Computed values

PbAg<sub>2</sub>S<sub>2</sub> (P-3m1, no. 164)
functional: DFT-HSE06
calculated energy band gap: 1.01 eV

PbBr<sub>2</sub> (P3m1, no. 156)
functional: r2SCAN+rVV10
atomic volume: 35.1 Å³ per atom
expt.: PbBr2 (Pnma): volume = 30.34 Å³/atom (diffraction)

BaMg<sub>2</sub>Cu (R3m, no. 160)
functional: MACE-MPA-0 (machine-learned potential)
remark: without LO-TO splitting
maximum zone-center phonon frequency (no LO-TO splitting): 262 cm⁻¹

Ti<sub>6</sub>Cd<sub>2</sub>Cu (Fmmm, no. 69), under uniaxial strain of +1.5% in the [010] direction
functional: PET-MAD-S 1.6 (machine-learned potential)
lowest zone-centre optic mode frequency (negative when imaginary): 80.09 cm⁻¹